{"compound": "ordered Mg₀.₅Zn₀.₅Cl₂", "space_group": "C2/m", "system": "(100)-plane biaxial strain: +3.6%, cell clamped out of plane", "method": "LDA", "remark": "doubtful", "hole mass (harmonic mean over directions) [m_e]": 1.268}
{"compound": "ordered Sc₀.₅In₀.₅N", "space_group": "P3m1", "system": "+1.5% equibiaxial strain in (0001)", "method": "GGA-PBEsol", "energy relative to the unstrained cell [meV/atom]": 3.843, "mean in-plane stress, positive in tension [GPa]": 2.702}
{"compound": "B2 ZrRu", "space_group": "Pm-3m", "method": "AM05", "volume [Å³/atom]": 17, "experimental value": "volume = 17.21 Å³/atom (diffraction)"}
{"compound": "MoNiP₂", "space_group": "P-3m1", "system": "(0001)-plane biaxial strain: +1.6%, cell clamped out of plane", "method": "GGA-PBEsol", "mean distance to the nearest neighbour [Å]": 2.337, "shortest distance from Ni to its first shell of neighbours [Å]": 2.287, "longest distance from Ni to its first shell of neighbours [Å]": 2.287}
{"compound": "ordered CdS₀.₅Se₀.₅", "space_group": "P3m1", "system": "-1.2% equibiaxial strain in (0001)", "method": "GGA-PBE", "remark": "doubtful", "mean electronic relative permittivity": 7.101, "long-wavelength refractive index (mean over directions)": 2.665, "experimental value": "CdS0.5Se0.5 (alloy, P63mc): refractive index = 2.35 (film, transmission)"}
{"compound": "LiLaPbP2", "space_group": "Pmmm", "system": "-0.75% biaxial strain in the (001) plane", "method": "GGA-PBE", "lattice constant a [Å]": 4.054, "lattice constant b [Å]": 4.145, "lattice constant c [Å]": 6.535, "density [g/cm³]": 6.275, "mean distance to the nearest neighbour [Å]": 2.699, "shortest distance from Pb to its first shell of neighbours [Å]": 2.899}
{"compound": "Na₂CaFeF₇", "space_group": "Ima2", "method": "r²SCAN", "largest spin moment on one atom [μB]": 4.300}
{"compound": "Ba3In2O6", "space_group": "I4/mmm", "method": "GGA-PBEsol", "remark": "doubtful", "lattice constant c [Å]": 21.42, "experimental value": "a = 4.192, c = 21.689 Å (diffraction)"}
{"compound": "Ti₂Nb₂VN₅", "space_group": "I4mm", "system": "-2% equibiaxial strain in (100)", "method": "BLYP", "volume [Å³/atom]": 10}
{"compound": "Ga₂AlAs₃", "space_group": "P3m1", "system": "(10-10)-plane biaxial strain: -2.4%, cell clamped out of plane", "method": "GW (G0W0@PBE)", "theoretical band gap [eV]": 1.5}
{"compound": "MgCuF3", "space_group": "P2/m", "method": "GGA-PBE", "density [g/cm³]": 3.596, "mean distance to the nearest neighbour [Å]": 1.903, "lattice constant a [Å]": 3.854, "lattice constant b [Å]": 3.141, "lattice constant c [Å]": 5.677, "β of the conventional cell [°]": 103.3}
{"compound": "MgZn2O3", "space_group": "C2/m", "system": "+1.6% uniaxial strain along [100], other dimensions held", "method": "rigid-ion Morse (force field)", "energy relative to the unstrained cell [meV/atom]": 2.390, "uniaxial stress, positive in tension [GPa]": 5.120}